With r2SCAN meta-GGA, we obtain for SrC2 (#12) an atomic volume of 19.4 Å3/atom. As measured, SrC2 (I4/mmm) has a volume of 19.09 Å³/atom (diffraction).
With r2SCAN+rVV10, we obtain for RbY5Te14 (#15) a shear modulus μ of 16 GPa and a Young's modulus E of 41 GPa.
Calculations on a Ni6BP2(11-21) slab (#189) (slab: large) with r2SCAN meta-GGA yield an energy of adsorption of H2O (r²SCAN meta-GGA) of -0.60 eV.
Calculations on a LaPtIn2(021) slab (#63) with r2SCAN meta-GGA yield a surface energy γ of 0.92 J m-2.
With r2SCAN+rVV10, we obtain for SrCu2SiS4 (#121) a B0 of 69 GPa.
Calculations on La12BiMg3Al5Se27 (#1) with r2SCAN meta-GGA yield a shear modulus μ of 25 GPa and a Young's modulus E of 64 GPa.
Calculations on an InAlP2(302) slab (#92) with r2SCAN+rVV10 yield a surface energy γ of 0.83 J m-2.
With r2SCAN+rVV10, we obtain for Cs4Mg3F10 (I4/mmm) a magnetic moment of 0.00 μB per atom.
With r2SCAN+U, we obtain for BiFe(BO3)2 (R-3) a theoretical density of 5.85 g/cm3 and a decomposition energy ΔEd (compound minus competing phases) of 11 meV atom⁻¹.
Calculations on Ti3Ta2WO14 (#11) (temperature: 573, phases: crystal) with r2SCAN+rVV10 yield a volume of the crystal at 573 K from ab initio molecular dynamics of 12.46 Å3/atom.
With r2SCAN meta-GGA, we obtain for a Ca5La4Ge10(001) slab (#38) a surface energy γ of 0.54 J m-2.
Calculations on Ga5Al3F22 (#1) with HSE06 hybrid DFT yield a theoretical min. direct gap of 5.95 eV and a theoretical Eg^SOC of 5.95 eV.
With the study of doping limits (r2SCAN+rVV10, against HSE06's band edges), we obtain for C4N4S3 (#60) a CBM energy minus n-type Fermi-level pinning energy of 1.20 eV and a p-type Fermi-level pinning energy above the valence-band maximum of 0.66 eV.
With HSE06 hybrid DFT, we obtain for pyrochlore Lu2Ge2O7 a magnetic moment of 0.00 μB per atom.
With r2SCAN meta-GGA, we obtain for kesterite-type Cu2ZnSiTe4 an atomic volume of 26.6 Å3/atom.
With r2SCAN meta-GGA, we obtain for Zn2GaO2(BO3) (Pbam) a heat of formation of -2.03 eV atom⁻¹.